PbSiN2 [P3m1]; PBE+D3(BJ); volume per atom 15.1 Å^3/atom
Al2ScInN4 [P2/m], uniaxial strain ε = +1.6% along [001]; SCAN; volume per atom 10.2 Å^3/atom
NbWO5 [I4mm]; vdW-DF-cx; volume per atom 18.3 Å^3/atom
TaMo5 [P2/m], uniaxial strain ε = -1.5% along [010]; SevenNet-l3i5 (machine-learned potential); volume per atom 16.2 Å^3/atom
WPtS4 [P2/m], at a pressure of 6 GPa; GGA-PBEsol; volume per atom 16.6 Å^3/atom
Sr6Ru2ZnO12 [C2/m], +0.75% biaxial strain parallel to (001); PET-OMat-S (machine-learned potential); volume per atom 14.5 Å^3/atom
B2 AuCd [Pm-3m]; PET-MAD-S 1.6 (machine-learned potential); volume per atom 18.8 Å^3/atom; vs experiment: volume 18.30 Å³/atom (diffraction)
GeSi7 [R3m]; GGA-PBEsol; volume per atom 20.4 Å^3/atom
K2TaNbO6 [R3m], at 6 GPa; GGA-PBE; volume per atom 12.7 Å^3/atom
perovskite-type GdRh3B; MACE-MPA-0 (machine-learned potential); volume per atom 15.0 Å^3/atom; vs experiment: volume 14.64 Å³/atom (diffraction)
cesium lithium chromate [F-43m], +1.5% biaxial strain parallel to (111); PET-MAD-S 1.6 (machine-learned potential); volume per atom 19.3 Å^3/atom
Ni7AuIn4 [P-6m2], at a pressure of 12 GPa; MACE-MPA-0 (machine-learned potential); volume per atom 13.8 Å^3/atom
MoSSe [P-3m1], uniaxial strain ε = +4.5% along [0001]; GFN1-xTB (tight binding) (remark: doubtful: it relaxed to a cell whose proportions differ from the given one's by over 8%); volume per atom 19.9 Å^3/atom
TiMoIr3Co3 [P-4m2]; GGA-PBEsol; volume per atom 12.7 Å^3/atom
La2MoN2O2 [P-6m2]; PET-OMat-S (machine-learned potential); volume per atom 15.7 Å^3/atom
BaHfN2 [R3m], -2.4% biaxial strain parallel to (0001); PET-MAD-S 1.6+D3(BJ) (machine-learned potential); volume per atom 18.6 Å^3/atom
NaAuH2O2 [Pm]; GGA-PBEsol; volume per atom 10.8 Å^3/atom
La2Ni8InGa [P-6m2]; DFT-LDA; volume per atom 14.6 Å^3/atom
CuSi4 [Ccce]; GGA-PBEsol; volume per atom 14.3 Å^3/atom
Ga4As3Sb [Amm2]; PET-OMat-S (machine-learned potential); volume per atom 25.4 Å^3/atom
Cr2WMoN4 [P-3m1], ordered, space group P3m1, 18% unlike pairs; MACE-MPA-0 (machine-learned potential); volume per atom 9.3 Å^3/atom
TaNbAsP [Imm2], -3% biaxial strain parallel to (001); GGA-PBE; volume per atom 16.3 Å^3/atom
Cd2CuO3 [Immm], +1% biaxial strain parallel to (100); GGA-PBEsol; volume per atom 12.2 Å^3/atom
InGaAsI [P-6m2]; DFT-LDA (remark: doubtful: it relaxed to a cell whose proportions differ from the given one's by over 8%); volume per atom 29.8 Å^3/atom
Sc2ZrAs2S2 [Pmmm], -1.5% biaxial strain parallel to (010); GGA-PBEsol; volume per atom 20.1 Å^3/atom
Ba4PdO6 [R-3c], +1.6% biaxial strain parallel to (10-10); r²SCAN; volume per atom 17.8 Å^3/atom
Au2AlSn [P-6m2], uniaxial strain ε = -2.25% along [0001]; PET-OMat-S (machine-learned potential); volume per atom 21.2 Å^3/atom
InGa3As4 [P3m1]; r²SCAN; volume per atom 24.2 Å^3/atom
γ-silicon nitride [Fd-3m], -1.5% biaxial strain parallel to (001); r2SCAN+D3(BJ); volume per atom 8.0 Å^3/atom; vs experiment: unstrained Si3N4 (P63/m): volume 10.42 Å³/atom (diffraction)
hcp titanium; GFN1-xTB (tight binding); volume per atom 18.3 Å^3/atom; vs experiment: volume 17.64 Å³/atom (diffraction)
MnFeB8 [P2/m]; MACE-MPA-0 (machine-learned potential); volume per atom 7.1 Å^3/atom
Sr2STe [R-3m]; GGA-PBEsol; volume per atom 31.1 Å^3/atom